Calculated properties

| Formula | Symmetry | System | measured | Method | Result |
|---|---|---|---|---|---|
| LiCaBO3 | P63/m | compare: elements | LiCaBO3 (Pbca): volume 10.30 Å³/atom (diffraction) | PBE | volume per atom (PBE) 11.69 Å3/atom; formation energy (DFT-PBE) -2.644 eV per atom |
| half-Heusler HfPtGe | F-43m | - | - | r2SCAN | calculated energy gap 1.29 eV |
| Sr₂FeSnO₆ | I4/m, No. 87 | - | - | r2SCAN+U | V/N 12.4 Å3/atom |
| LiScS2 | Pm | - | - | HSE06 | calculated energy gap 2.13 eV |
| ScCrS₃ | Pnma, No. 62 | - | - | r2SCAN | mass per unit volume 3.64 g cm⁻³; signed distance to the hull of all other phases (positive above) 66 meV atom⁻¹; energy of cohesion 4.83 eV per atom |
| SrCa3PtO6 | R-3c | - | - | r2SCAN | mass per unit volume 5.67 g cm⁻³; signed distance to the hull of all other phases (positive above) 82 meV atom⁻¹; energy of cohesion 5.29 eV per atom |
| CuAl | Pm-3m, No. 221 | - | CuAl (body-centered orthorhombic): density 5.13 g/cm³ | r2SCAN | mass per unit volume 5.82 g cm⁻³; signed distance to the hull of all other phases (positive above) 69 meV atom⁻¹; energy of cohesion 3.91 eV per atom; N(EF) 0.26 per eV per atom |
| La₂NiOsO₆ | P2₁/c, No. 14 | - | - | PBE | ΔHf -2.12 eV per atom |
| KTi₃Cl₆ | P-31m, No. 162 | - | - | r2SCAN+rVV10 | largest atomic magnetic moment 1.52 μB; saturation magnetisation μ_0M_s 0.00 T |
| AgAlSi₂O₆ | Fmm2, No. 42 | - | - | r2SCAN | net spin moment 0.00 μ_B/atom |
| Na₂SiH₆ | P-3m1, No. 164 | - | - | r2SCAN | net spin moment 0.00 μ_B/atom |
| BaCuBi | P6₃/mmc, No. 194 | - | volume 30.43 Å³/atom (diffraction) | r2SCAN+rVV10 | V/N 30.2 Å3/atom |